monoclinic ordered Ge0.375Sn0.375Si0.25 (space group Cm, monoclinic) / SCAN / density of states at the Fermi level 0.025 states/eV per atom
orthorhombic ordered Sn0.5Si0.5O2 (space group Pmn21, orthorhombic) / mBJ / calculated band gap 3.5 eV
hexagonal Zn4CuNi (space group P6/mmm, hexagonal) / SevenNet-0 (machine-learned potential) / energy of formation -0.1 eV/atom
ordered SnNCl0.75Br0.25, ultrathin sheet, in the unit cell of Ti4N4Cl3Br / PBE (remark: doubtful) / ionization energy 5.8 eV
orthorhombic ordered Cd0.5Zn0.5O (space group Pmc21, orthorhombic), (010) in-plane biaxial strain of +0.75% / B3LYP / calculated band gap 2.0 eV
orthorhombic NiLiPtFe (space group Pmmm, orthorhombic) / PBE / energy of formation -0.2 eV/atom
monoclinic Cu2V2O7 (copper pyrovanadate) (space group C2/m, monoclinic) / PBE / largest spin moment on one atom 0.494 μB; vs experiment: Cu2V2O7 (Fdd2): ordered moment = 0.84 μB (for Cu, 5 K, neutron powder diffraction)
rhombohedral ordered Sc0.5In0.5N (space group R-3m, rhombohedral), (0001) in-plane biaxial strain of +0.5% / PBEsol / calculated smallest direct gap 1.329 eV
tetragonal AgLiClBr (space group P4/mmm, tetragonal), +2.4% equibiaxial strain in (100), other strain components zero / PBE (remark: without LO-TO splitting) / top optical phonon 134 cm-1
AsSbSeTe2, sheet / r2SCAN (remark: doubtful) / ionization energy 5.6 eV
tetragonal GeSb2Te4 (GST124) (space group I-4m2, tetragonal) / PET-MAD-S 1.6 (machine-learned potential) / volume 32 Å³/atom
FeTaO4 (space group Cmmm) / PBEsol (remark: not the ground state) / net moment 0.8 μB/atom
rhombohedral Cr6PGe5 (space group R32, rhombohedral) / SevenNet-l3i5 (machine-learned potential) (remark: doubtful: it relaxed to a cell whose proportions differ from the given one's by over 8%) / energy of formation 0.0 eV/atom
perovskite potassium tantalate / PET-MAD-S 1.6 (machine-learned potential) / volume 13 Å³/atom; vs experiment: volume = 12.69 Å³/atom (298 K, diffraction)
tetragonal MoZrC2 (space group P4/mmm, tetragonal), in the unit cell of TaMoC2 / r2SCAN / calculated band gap 0.0 eV
trigonal Se (selenium) (space group P3121, trigonal) / LDA / lowest optical phonon at the zone centre (negative if imaginary) 136.4 cm⁻¹